Computed values

GaZnON (Pmc21); HSE06; calculated least direct gap: 1.82 eV
S12CO2 (C2/m); HSE06+D3; calculated least direct gap: 3.35 eV; density: 1.99 g/cm³; energy above competing phases: 28 meV/atom
Al2Te3 (Imm2); HSE06; calculated least direct gap: 1.71 eV; calculated band gap with spin-orbit coupling: 1.65 eV; vs expt.: Al2Te3 (hexagonal, P63mc): band gap 2.2 eV; Al2Te3 (phase not stated): band gap 2.5 eV
WS2 (P63/mmc); HSE06+D3; calculated least direct gap: 2.40 eV; density: 8.19 g/cm³; vs expt.: smallest direct gap 1.97 eV (roughly, as the A exciton's energy, at an unstated temperature, by spectroscopic ellipsometry, on exfoliated multilayer flakes), density 7.5 g/cm³ (tungstenite, hexagonal, 283 K)
SiCF8 (P-43m); HSE06; calculated least direct gap: 10.55 eV
BeK4P14 (P1); LAK; calculated least direct gap: 2.68 eV
ScInN2 (P-6m2); HSE06; calculated least direct gap: 1.67 eV
MnKHTe (Cmcm); HSE06; calculated least direct gap: 2.58 eV
Sb2O6S (C2/c); r²SCAN; calculated least direct gap: 3.77 eV
Zn2BaSb2 (Pnma); HSE06; calculated least direct gap: 0.27 eV
PbV2O6 (C2/m); r2SCAN+U; calculated least direct gap: 2.28 eV; vs expt.: PbV2O6 (Pnma): band gap 2.6 eV
2H-CrS2; HSE06+D3; calculated least direct gap: 1.04 eV; density: 3.93 g/cm³; energy above competing phases: 360 meV/atom
Sn2Ca6Sr3GeS12 (P3m1); HSE06; calculated least direct gap: 1.47 eV
Mn2AlHfSiN5 (P21); HSE06; calculated least direct gap: 3.51 eV; calculated band gap with spin-orbit coupling: 3.12 eV
Y4Si12O5 (P-3m1); HSE06; calculated least direct gap: 2.19 eV
YZrO3 (C2); r²SCAN; calculated least direct gap: 0.74 eV